[DFT (PBE)] tetragonal Hf2SnSiO8 in I-4m2, -1.5% biaxial strain in the (001) plane: V/N = 11.9 A^3/atom
[DFT (PBE)] orthorhombic TiW in Cmmm: V/N = 16.2 A^3/atom
[DFT (PBE)] orthorhombic BaSrRu2O6 in Amm2, -0.75% biaxial strain in the (100) plane: V/N = 12.9 A^3/atom
[r2SCAN meta-GGA] tetragonal Ru7Co in P4/mmm, +1.6% uniaxial strain along [001]: V/N = 13.2 A^3/atom
[EAM (force field)] D023 ZrAl3, +1.5% biaxial strain in the (001) plane: V/N = 18.5 A^3/atom; vs experiment: unstrained ZrAl3 (I4/mmm): volume = 17.26 Å³/atom (diffraction)
[DFT-LDA] cubic CaF2: V/N = 12.6 A^3/atom; vs experiment: volume = 13.59 Å³/atom (diffraction)
[SevenNet-l3i5 (machine-learned potential)] tetragonal NbSeF2 in P4/mmm: V/N = 21.5 A^3/atom
[DFT (PBEsol)] B3Al4NAs6 in R3m: V/N = 17.0 A^3/atom
[r2SCAN meta-GGA] tetragonal HfTiZr2O8 in I-42m, -0.75% uniaxial strain along [001]: V/N = 10.9 A^3/atom
[PBE+rVV10L] rock-salt PbSe, +2% biaxial strain in the (001) plane: V/N = 30.5 A^3/atom; vs experiment: unstrained PbSe (Fm-3m): volume = 28.71 Å³/atom (diffraction)
[GFN1-xTB (tight binding)] tetragonal ZrWSe5 in I4mm, at 3 GPa: V/N = 35.9 A^3/atom
[DFT-LDA] Co4BC in I422, no spin: V/N = 8.0 A^3/atom
[DFT (PBE)] Co2IrNiAs2 in P-62m, -1% biaxial strain in the (0001) plane: V/N = 13.2 A^3/atom
[DFT (PBE)] SnZn4O5 in R3m: V/N = 13.5 A^3/atom
[DFT (PBEsol)] CaCdZn2O4 in Amm2: V/N = 14.7 A^3/atom
[DFT (PBE)] MgCO3 in Pnma: V/N = 10.0 A^3/atom; vs experiment: MgCO3 (R-3c): volume = 9.32 Å³/atom (diffraction)